First-principles data

monoclinic Ga2Al3O8 (C2/m); MACE-MPA-0 (machine-learned potential); volume 10.1 Å³/atom
hexagonal Cu6BiSn (P-6m2); GGA-PBEsol; volume 14.7 Å³/atom
tetragonal ZrPt2Sn (P4_2/mmc); HSE; density of states within about 0.4 eV of the Fermi level 0.424 states/eV per atom
monoclinic Rb2Co2O3F2 (Cm); PBE+U; net moment 0.00 μB/atom
urea (CH4N2O) (P-421m), at 2 GPa; r²SCAN+D3(BJ) (remark: without LO-TO splitting); top optical phonon 3595 cm-1; vs observed: CH4N2O (P-421m): highest zone-centre phonon 3453 cm⁻¹ (film, FTIR transmission)
Sr2Pt3AuGa4 (P-4m2); r²SCAN; lattice constant a 4.479 Å; lattice constant c 10.08 Å; density 10.15 g/cm³; mean distance to the nearest neighbour 2.706 Å; shortest distance from Pt to its first shell of neighbours 2.511 Å; longest distance from Pt to its first shell of neighbours 2.576 Å
rhombohedral Zn2Hf7O16 (R-3); GGA-PBEsol; hole mass (harmonic mean over directions) 4.608 m_e
hexagonal HfTe2 (P6_3mc); rSCAN; density of states within about 0.2 eV of the Fermi level 0.192 states/eV per atom
monoclinic Ca2Au2Ag3 (C2/m); PET-MAD-S 1.6 (machine-learned potential); lowest optical phonon at the zone centre (negative if imaginary) 53.62 cm⁻¹
hexagonal Mg3La3RuPd2 (P-62m); PET-OMat-S (machine-learned potential); lowest optical phonon at the zone centre (negative if imaginary) 75.50 cm⁻¹
monoclinic MgSn2O3 (C2/m), (001) plane strained biaxially by -1%; HSE06+D3; lattice constant a 9.718 Å; lattice constant b 5.333 Å; lattice constant c 8.175 Å; density 5.211 g/cm³; mean distance to the nearest neighbour 2.057 Å; shortest distance from Mg to its first shell of neighbours 2.002 Å
Sr5O4Se (C2/m); r²SCAN (remark: doubtful); mean electron mass 0.57 m_e
tetragonal Cu2BiScSe4 (I-42m); GGA-PBEsol; hole mass (harmonic mean over directions) 0.571 m_e; median energy of the optical transitions 2.692 eV
tetragonal BaNi3Si (P4/nmm); SevenNet-0 (machine-learned potential); bulk modulus 90 GPa
cubic NaScTa2O6 (Fm-3m); MACE-MPA-0 (machine-learned potential); shear modulus (Hill average) 61.30 GPa; Young's modulus (Hill average) 167.4 GPa; elastic constant C11 434.1 GPa; elastic constant C12 93.70 GPa; elastic constant C44 25.80 GPa; Poisson's ratio (Hill average) 0.365
rhombohedral La3PtPd8 (R-3m); PET-OMAD-S (machine-learned potential); energy of formation -0.75 eV/atom
monoclinic V2SnPt2S10 (Cm), lattice parameters set to V2SnPt2Se10 values; HSE06+D3(BJ); largest spin moment on one atom 1.730 μB
cubic Ti3Sn (Pm-3m), (110) plane strained biaxially by -1.2%; r²SCAN+SOC; density of states within about 0.2 eV of the Fermi level 1.212 states/eV per atom; energy relative to the unstrained cell 4.126 meV/atom; mean in-plane stress, positive in tension -3.112 GPa
rhombohedral Rh2CoNiAl4 (R-3m); GGA-PBEsol; volume 12.4 Å³/atom
tetragonal EuLi4P3 (P4/mmm); HSE; calculated band gap 0.00 eV
monoclinic Sr4In4AsP3 (Pm); PET-OMAD-S (machine-learned potential) (remark: without LO-TO splitting); top optical phonon 309 cm-1
monoclinic HgSnSTe (P2/m); HSE; calculated band gap 0.00 eV
CoPdAs (F-43m); r²SCAN; density 9.000 g/cm³; mean distance to the nearest neighbour 2.433 Å; lattice constant a 5.618 Å; shortest distance from Pd to another atom 2.433 Å
cubic ScHfGa4 (F-43m); HSE; calculated band gap 0.00 eV